Simulation summary

compound	space group	functional	result	experiment
monoclinic bismuth oxide	P2$_{1}$/c	r2SCAN meta-GGA	elastic shear modulus 26.0 GPa; elastic modulus (E) 63.2 GPa; Poisson's ratio ν 0.22; crystal density 9.17 g/cm3; bulk modulus −V(∂P/∂V) 34.4 GPa; A$_{U}$ 1.0	Bi2O3 (alpha, monoclinic, P21/c): bulk modulus = 85.4 GPa (powder, 300 K, high-pressure synchrotron XRD); Bi2O3 (α (bismite), P21/c): density = 9.371 g/cm³ (298 K, X-ray density); Bi2O3 (β (tetragonal)): Young's modulus = 90 GPa (490 nm film on fused quartz, (021) oriented, nanoindentation)
Mg3Ag7Ga2	I4/mmm	r2SCAN meta-GGA	imaginary part of the interband dielectric function at 3 eV 8.2; imaginary part of the interband dielectric function at 5 eV 2.8	-
MgCdSe2	I-42d	HSE06 hybrid DFT	calculated smallest direct band-gap energy E$_{g}$,dir 2.57 eV; calculated energy gap including spin-orbit interaction 2.44 eV; calculated minimum direct band gap with spin-orbit coupling 2.44 eV	-
Sr2MnPt4Ge3	P-4m2	r2SCAN meta-GGA	manganese 3d occupation number per atom 5.5; occupied Mn 3d band center relative to the Fermi level -3.40 eV; platinum 5d occupation number per atom 9.1; occupied Pt 5d band center relative to the Fermi level -3.72 eV; germanium 4s occupation number per atom 1.6; occupied Ge 4s band center relative to the Fermi level -9.11 eV	-
Ca2NiRhSn2	Pmc21	r2SCAN meta-GGA	reflectance at a wavelength of 450 nm 48 %; reflectance at a wavelength of 550 nm 41 %; reflectance at a wavelength of 633 nm 52 %; reflectance at a wavelength of 650 nm 54 %	-
tetragonal LiCuGa$_{2}$S$_{4}$	I$\bar{4}$	r2SCAN meta-GGA	mean atoms-in-molecules (AIM) basin volume for Li 3.5 Å³; mean atoms-in-molecules (AIM) basin volume for Cu 14.3 Å³; mean atoms-in-molecules (AIM) basin volume for Ga 12.5 Å³; mean atoms-in-molecules (AIM) basin volume for S 27.6 Å³	-
triclinic Cu$_{2}$PO$_{4}$	P$\bar{1}$	r2SCAN meta-GGA	magnetic moment 0.01 μ_B/atom	-
triclinic Nb$_{5}$O$_{9}$	P$\bar{1}$	r2SCAN meta-GGA	cell volume per atom 11.8 Å³/atom	-